{"compound": "In4Ga2Sb3As3", "space_group": "P-4m2, no. 115", "system": "+3% uniaxial strain along [110]", "method": "PET-OMAD-S (machine-learned potential)", "V/N [Å3/atom]": 29.6}
{"compound": "BiAsSe2Te", "system": "2D sheet", "method": "TPSS", "remark": "doubtful", "harmonic mean of the directional hole effective masses [m₀]": 0.683}
{"compound": "HfSnO4", "space_group": "Pmmm", "method": "LAK", "remark": "doubtful: it includes the strain energy of another functional's geometry", "formation energy per atom [eV/atom]": -2.99}
{"compound": "HfCoNiSi2", "space_group": "I-4m2, no. 119", "system": "+1.2% biaxial strain in the (110) plane", "method": "DFT (PBEsol)", "calculated energy gap [eV]": 0.00}
{"compound": "Zr3GeO8", "space_group": "Pmmm, no. 47", "system": "+2% uniaxial strain along [010]", "method": "DFT (PBE)", "electron effective mass m* [m₀]": 0.34}
{"compound": "ordered Sn0.25Si0.75", "space_group": "R3m, no. 160", "method": "r2SCAN meta-GGA", "lowest zone-center optical phonon frequency (negative if imaginary) [cm^-1]": 83.59}
{"compound": "Y2ZnO4", "space_group": "R3m, no. 160", "system": "-4.5% biaxial strain in the (11-20) plane, other dimensions held", "method": "DFT (PBE)", "remark": "doubtful", "harmonic mean of the directional hole effective masses [m₀]": 2.078}
{"compound": "MoReS4", "space_group": "P-6m2, no. 187", "system": "on the lattice of MoReSe4", "method": "DFT-LDA", "calculated energy gap [eV]": 0.00}
{"compound": "ZrPt3SSe7", "space_group": "P3m1, no. 156", "method": "PBE+D3(BJ)", "D_calc [g/cm^3]": 8.367, "average distance from each atom to its closest neighbor [angstrom]": 2.541, "unit-cell parameter a [angstrom]": 3.737, "lattice parameter c [angstrom]": 20.70, "mean bond length between the Zr site and its 6 nearest neighbours [angstrom]": 2.639}
{"compound": "Cd6Se5Te", "space_group": "R3", "method": "DFT-LDA", "V/N [Å3/atom]": 28.2}
{"compound": "HfMoP2", "space_group": "Imm2, no. 44", "system": "-3.6% uniaxial strain along [100]", "method": "WC", "remark": "doubtful: it includes the strain energy of another functional's geometry", "total energy per atom referenced to zero strain [meV atom⁻¹]": 7.867}
{"compound": "GaAl2", "space_group": "P-3m1, no. 164", "system": "+3% uniaxial strain along [0001], other dimensions held", "method": "PBEsol+SOC", "calculated energy gap [eV]": 0.00}
{"compound": "h-boron nitride", "system": "-1.5% biaxial strain in the (0001) plane", "observed": "BN (hexagonal (h-BN), P63/mmc): smallest direct gap 6.4 eV (film, 300 K, photocurrent spectroscopy)", "method": "GW (G₀W₀@PBE)", "calculated Eg^dir [eV]": 5.279}
{"compound": "Te2MoO9", "space_group": "P-3m1, no. 164", "method": "MACE-MPA-0 (machine-learned potential)", "remark": "without LO-TO splitting", "highest phonon wavenumber at q = 0 (without LO–TO splitting) [cm^-1]": 890}
{"compound": "Y2BiAlO6", "space_group": "Fm-3m, no. 225", "method": "DFT (PBEsol)", "remark": "doubtful: it includes the strain energy of another functional's geometry", "formation energy per atom [eV/atom]": -2.26}
{"compound": "ZnSnSb2", "space_group": "I-42d", "system": "at 4 GPa", "observed": "ZnSnSb2 (chalcopyrite, I-42d) at ambient pressure: a = 6.273, c = 12.546 Å (298 K), density 5.752 g/cm³ (X-ray)", "method": "r2SCAN meta-GGA", "unit-cell parameter a [angstrom]": 6.164, "lattice parameter c [angstrom]": 12.37, "D_calc [g/cm^3]": 6.042, "average distance from each atom to its closest neighbor [angstrom]": 2.626, "minimum first-shell distance around Zn [angstrom]": 2.576, "first-shell Zn bond distance (max.) [angstrom]": 2.576}